At the DFT (LDA) level, Ga7CCl12 (R-3) (under 8 GPa) shows a D(E) averaged from about 0.4 eV below to about 0.4 eV above EF of 0.172 states/eV per atom. According to DFT (PBE), a sheet of Si4N4Cl3Br (remark: doubtful) has an ionization energy of 6.33 eV. At the PBE+U level, Na2NiC2O6 (R-3) shows a lattice parameter a of 4.959 Å and a lattice parameter c of 16.49 Å. At the DFT (PBEsol) level, Zr2PbSiO8 (I-4m2) shows a lattice parameter a of 6.770 Å, a lattice parameter c of 6.495 Å, a crystal density of 6.088 g cm⁻³, a mean distance to the closest neighbouring atom of 1.880 Å, a distance from silicon to the closest atom in its first coordination shell of 1.657 Å and a longest Si–X distance (X = first-shell neighbor) of 1.657 Å. At the PET-OMat-S (machine-learned potential) level, ordered Ti0.5Zr0.5N (P-6m2) shows an average volume per atom of 11.2 Å^3/atom. At the PET-MAD-S 1.6 (machine-learned potential) level, Y4IrCuZn2 (R-3m) shows a polycrystalline shear modulus in the Voigt-Reuss-Hill approximation of 35.31 GPa, a Young's modulus (Voigt–Reuss–Hill average) of 91.40 GPa, an elastic stiffness constant C11 of 122.4 GPa, an elastic stiffness constant C12 of 51.39 GPa, an elastic stiffness constant C13 of 47.48 GPa and an elastic stiffness constant C33 of 128.8 GPa. At the PET-OMat-S (machine-learned potential) level, W2MoO9 (Cmmm) shows a softest optical mode frequency at q = 0 (negative if unstable) of -323.7 cm⁻¹. According to DFT (PBEsol), HfZrW2N4O4 (Cm) has a lattice parameter a of 13.12 Å, a lattice parameter b of 3.896 Å, a lattice parameter c of 6.757 Å, a crystal density of 7.618 g cm⁻³, a mean distance to the closest neighbouring atom of 1.936 Å and an angle between the a and c axes of the conventional cell of 107.1 degrees. According to PBE0@PBE, Mg2LaTe3F (P-6m2) has a calculated lowest direct bandgap of 3.338 eV. According to DFT (PBEsol), Al3Sb2P (Cmc21) has a crystal density of 3.792 g cm⁻³, a mean distance to the closest neighbouring atom of 2.472 Å, a lattice parameter a of 12.54 Å, a lattice parameter b of 7.235 Å, a lattice parameter c of 6.866 Å and an average distance from the Sb site to its 4 nearest neighbors of 2.664 Å. At the DFT (PBE) level, La2NP (R-3m) (-0.5% biaxial strain in the (0001) plane) shows a strain perpendicular to the (0001) plane of 0.385 %. At the DFT (PBE) level, Ca3AsSb (Pmm2) ((001)-plane biaxial strain: +2%) shows a softest optical mode frequency at q = 0 (negative if unstable) of 69.82 cm⁻¹. According to DFT (PBEsol), defect chalcopyrite ZnGa2Se4 (under +1.5% shear between [110] and [001]) has a me* of 0.13 m_0. According to PET-MAD-S 1.6 (machine-learned potential), TaW2 (P-3m1) has an average volume per atom of 16.5 Å^3/atom. At the DFT (PBEsol) level, bcc Au shows an average volume per atom of 17.1 Å^3/atom. Measurements on Au (Fm-3m) find a volume of 16.88 Å³/atom (293 K, diffraction). According to hybrid DFT (HSE06), an ultrathin sheet of Bi4Sb2Te9 has a calculated lowest direct bandgap of 1.481 eV. According to HSE03, KAlF4 (I-4m2) has a calculated band-gap energy of 8.31 eV. At the PBEsol+D3 level, Al2SeS (P63mc) shows an elastic stiffness constant C13 of 15.06 GPa, an elastic stiffness constant C33 of 51.45 GPa, an elastic stiffness constant C44 of 11.85 GPa and a ν (Hill average) of 0.260. According to rev-vdW-DF2, SnSi2CGe2 (P3m1) has a D(E) averaged from about 0.2 eV below to about 0.2 eV above EF of 0.267 states/eV per atom. According to PBE+D3(BJ), Sb2SeTe2 (R3m) has a lattice parameter a of 4.194 Å, a lattice parameter c of 29.10 Å, a crystal density of 6.494 g cm⁻³ and a mean distance to the closest neighbouring atom of 2.954 Å. At the DFT (LDA) level, Au2AgIn2 (P3m1) (+4.5% (0001) biaxial strain, out-of-plane dimension fixed) (remark: doubtful) shows a D(E) averaged from about 0.2 eV below to about 0.2 eV above EF of 0.354 states/eV per atom. At the PET-MAD-S 1.6 (machine-learned potential) level, shandite-type Ni3Sn2S2 (R-3m) (+2% biaxial strain in the (11-20) plane) shows a ΔE vs. the undeformed cell of 4.784 meV/atom and a mean in-plane normal stress in the tension-positive convention of 2.186 GPa. At the WC level, Sn3In (Pm-3m) (remark: doubtful) shows a D(E) averaged from about 0.2 eV below to about 0.2 eV above EF of 0.691 states/eV per atom and a mean Fermi speed of 7.164 10⁵ m/s. According to DFT (PBEsol), Ti2TaNbN4 (R3m) ((0001)-plane biaxial strain: -1.6%) has a D(E) averaged from about 0.2 eV below to about 0.2 eV above EF of 0.422 states/eV per atom, a ΔE vs. the undeformed cell of 7.460 meV/atom and a mean in-plane normal stress in the tension-positive convention of -7.587 GPa. At the DFT (PBEsol) level, ordered Cd0.25Zn0.75S (P3m1) ((0001)-plane biaxial strain: +3%) shows a lattice parameter a of 3.974 Å, a lattice parameter c of 24.98 Å, a crystal density of 4.247 g cm⁻³, a mean distance to the closest neighbouring atom of 2.353 Å, a distance from sulfur to the closest atom in its first coordination shell of 2.316 Å and a longest S–X distance (X = first-shell neighbor) of 2.522 Å. At the rev-vdW-DF2 level, ZrTi3NbN5 (I4mm) ((001)-plane biaxial strain: +2.4%) shows a D(E) averaged from about 0.2 eV below to about 0.2 eV above EF of 0.446 states/eV per atom, a ΔE vs. the undeformed cell of 22.65 meV/atom and a mean in-plane normal stress in the tension-positive convention of 13.57 GPa. According to DFT (PBEsol), rhombohedral LaAlO3 (uniaxially strained by +2.25% along [11-20]) (remark: without LO-TO splitting) has a highest-frequency Γ mode without LO–TO splitting of 736 cm⁻¹. At the MACE-MPA-0 (machine-learned potential) level, pyrochlore Lu2Zr2O7 (remark: without LO-TO splitting) shows a highest-frequency Γ mode without LO–TO splitting of 762 cm⁻¹. At the PBE+U level, RbSbCrO4 (R-3) shows a lattice parameter a of 5.410 Å and a lattice parameter c of 29.41 Å. According to DFT (PBEsol), VNbO4 (I41md) (ISPIN = 1) (remark: doubtful) has a ΔE with respect to the FM-initialized state of 251.0 meV per V atom. At the DFT (LDA) level, Cr2Nb2C3Si (P3m1) ((0001)-plane biaxial strain: +1%) shows a D(E) averaged from about 0.4 eV below to about 0.4 eV above EF of 0.737 states/eV per atom, a spin polarization P close to the Fermi level of 14.82 %, a largest atomic spin magnetic moment of 1.171 μB, a ΔE vs. the undeformed cell of 2.308 meV/atom and a mean in-plane normal stress in the tension-positive convention of 3.389 GPa. According to DFT (LDA), HfGe2SiO8 (Cmm2) (remark: without LO-TO splitting) has a highest-frequency Γ mode without LO–TO splitting of 879 cm⁻¹.